Calculated properties

Crystal; Symmetry; Case; Functional; Average volume per atom [Å³/atom]; experimental value
WC-type molybdenum mononitride; -; (0001)-plane biaxial strain: +2.4%; r2SCAN; 10.4; unstrained MoN (P63mc): volume = 10.01 Å³/atom (diffraction)
CuPdNiGa; F-43m; -; PW91; 13.1; -
Mo2TaNbO8; Cmm2; -3% biaxial strain in the (001) plane; LDA; 10.9; -
hexagonal LiNbBr3; P63/mmc, #194; -; PBEsol; 32.0; -
tetragonal Cs2AuTlI6; P4/mmm, #123; at p = 8 GPa; PBEsol; 33.9; -
cubic IrTi; Pm-3m, #221; -; PBE; 15.2; IrTi (P4/mmm): volume = 14.74 Å³/atom (diffraction)
tetragonal Pd4Se; P-421c, #114; (001)-plane biaxial strain: +0.5%; r2SCAN; 15.9; -
rhombohedral ordered Sn0.1Si0.4Ge0.5; R3m, #160; -; PBE; 23.4; -
rhombohedral InAlO3; R3m, #160; -; PBE+D3(BJ); 12.0; -
KLaCr2O6; P4/mmm; at 8 GPa; PBE; 10.9; -
orthorhombic FeCoPtNi; Pmmm, #47; -; RPBE; 12.8; -
hexagonal ordered Al3Si0.5Ge0.5; P-6m2, #187; uniaxial [1-100] strain of +3%; PBE; 16.8; -
trigonal Cu2AlGaO4; P-3m1, #164; (0001)-plane biaxial strain: -3%; MACE-MPA-0 (machine-learned potential); 10.3; -
half-Heusler LuAuSn; -; uniaxial [001] strain of +0.8%; PET-OMAD-S (machine-learned potential); 23.7; unstrained LuAuSn (F-43m): volume = 23.58 Å³/atom (diffraction)
trigonal CaAl2Ge2; P-3m1, #164; -; PET-OMat-S (machine-learned potential); 21.9; volume = 21.68 Å³/atom (293 K, diffraction)
orthorhombic Hf2NbTi5Si8; Pmm2, #25; -; PBEsol; 15.3; -